First-principles data

- Ga2VPO8 [P-4], 1 + 1 superlattice: HSE computed energy band gap 5.39 eV
- tetragonal BaO₂: B1WC computed energy band gap 3.56 eV
- SnAt₂, 2D form, 180°-twisted bilayer, At-on-At stacking: HSE computed energy band gap 1.92 eV
- ordered Al₀.₅Ga₀.₅N [No. 115], superlattice, 2/2 stacking: LAK computed energy band gap 3.49 eV
- MgCoPtSi₂ [No. 12], superlattice, 1/1 stacking: HSE computed energy band gap 0.00 eV
- In₂O, 2D form, parallel-stacked bilayer with In directly above non-interfacial In: LDA computed energy band gap 0.00 eV
- NiO2, sheet: HISS computed energy band gap 3.78 eV
- W₂IrRh [No. 51], superlattice, 1/1 stacking: GGA-PBEsol computed energy band gap 0.00 eV
- Ni4AlGaSi2Ge4 [P1], 1 + 1 superlattice: HISS computed energy band gap 0.00 eV
- HfRh₂AsP [No. 164], superlattice, 2/2 stacking: MVS computed energy band gap 0.00 eV
- InSb₂Te₄, 2D form, 2L, θ = 180°, Te aligned over a deeper Te atom: r²SCAN+D3(BJ) computed energy band gap 0.00 eV
- Pb2SeS [P4/mmm], 1 + 1 superlattice: HSE computed energy band gap 0.73 eV; vs expt.: PbS0.5Se0.5 (alloy, Fm-3m): band gap = 0.33 eV (300 K)
- Ba2Sr2Pt2AuZn [P-6m2], 2 + 2 superlattice: BLYP computed energy band gap 0.00 eV
- ZrVTe₄ [No. 164], superlattice, 1/1 stacking: HSEsol computed energy band gap 0.00 eV
- CuBSeS [No. 24], superlattice, 1/1 stacking: HSE computed energy band gap 2.58 eV
- CuAgC₄N₆ [No. 12], superlattice, 1/1 stacking: EV93 computed energy band gap 2.89 eV
- Zr₄RhCu [No. 65]: r²SCAN computed energy band gap 0.00 eV
- PbCu₂O₃ [No. 59]: HSE (remark: doubtful: it relaxed to a cell whose proportions differ from the given one's by over 8%) computed energy band gap 0.00 eV
- Zr8NiPtAl2 [P422]: HSE03 computed energy band gap 0.00 eV
- Lu₆Al₂CO [No. 123], superlattice, 2/2 stacking: GGA-PBEsol computed energy band gap 0.00 eV
- CaRhSi [No. 129]: SG4 computed energy band gap 0.00 eV
- ZnCoPd6 [P-3m1], 2 + 2 superlattice: HSE computed energy band gap 0.00 eV
- ferroelectric LiTaO₃: CAM-B3LYP computed energy band gap 8.49 eV; vs expt.: band gap = 4.7 eV
- ordered BaZr₀.₅Ti₀.₅O₃ [No. 63], superlattice, 2/2 stacking: HLE17 computed energy band gap 2.43 eV; vs expt.: BaZr0.5Ti0.5O3 (alloy, Pm-3m): band gap = 3.3 eV (diffuse reflectance)
- InAu₂Sb [No. 38]: HSE computed energy band gap 0.00 eV
- AlN [F-43m]: AM05 computed energy band gap 3.16 eV; vs expt.: band gap = 5.34 eV (zinc blende, indirect)
- Eu₂HFCl₂ [No. 11], superlattice, 2/2 stacking: HSEsol computed energy band gap 2.41 eV
- B1 ZnTe: SG4 computed energy band gap 0.00 eV; vs expt.: ZnTe (sphalerite, F-43m): band gap = 2.25 eV (at Γ)
- SrCaF4 [P4/mmm], 1 + 1 superlattice: r²SCAN computed energy band gap 7.60 eV
- NaCl-type HgSe: r²SCAN computed energy band gap 0.00 eV; vs expt.: HgSe (F-43m): band gap = 0.0 eV (zero-gap material)
- MgLa2CN [Cmmm], 1 + 1 superlattice: rMGGAC computed energy band gap 0.00 eV
- V₂Ru₃Ge₂ [No. 160]: HSE computed energy band gap 0.84 eV